DFT results

paraelectric LN in R3̄c by HSE06 => calculated E_g 3.97 eV; vs experiment: LiNbO3 (R3c): optical gap 3.79 eV
AlGaN₂ in P3m1 by HSE06 => calculated E_g 4.21 eV
VSr₆O₈ in Fm3̄m by HSE06 => calculated E_g 3.03 eV
Rh in Fm-3m, no spin by r2SCAN+rVV10 => calculated E_g 0.00 eV; vs experiment: Rh (Fm-3m): band gap 0 eV (a metal, no gap)
WTi₁₅S₃₂ in R3̄m by r2SCANh => calculated E_g 0.00 eV
Al₂RaO₄ in P6₃22 by HSE06 => calculated E_g 5.38 eV
zinc monoarsenide (ZnAs) in Pbca by r2SCAN+rVV10 => calculated E_g 0.60 eV; vs experiment: band gap 0.9 eV (diffuse reflectance)
Cs3Hg2MnCl9 in R-3m by r2SCAN+rVV10 => calculated E_g 1.04 eV
PbSbO₂I in I4mm by HSE06+D3 => calculated E_g 2.23 eV; vs experiment: PbSbO2I (alloy, I4/mmm): band gap 2.48 eV (UV/Vis diffuse reflectance)
Rh₃Ni₄ in I4/mmm by r2SCAN => calculated E_g 0.00 eV
SnSc₁₈Y₈N₂₇ in P3̄m1 by r2SCANh => calculated E_g 0.00 eV
SnRa₄SiS₈ in Pmc2₁ by HSE06 => calculated E_g 3.44 eV
Co₆Fe in C2/m by r2SCAN => calculated E_g 0.00 eV
CsAlTiO4 in Imm2 by HSE06 => calculated E_g 5.82 eV
V₃AsN in Cmcm by HSE06 => calculated E_g 0.00 eV; vs experiment: band gap 0 eV (filled Re3B type, a metal, no gap)
Sc5Sb2 in C2/c by r2SCAN+rVV10 => calculated E_g 0.00 eV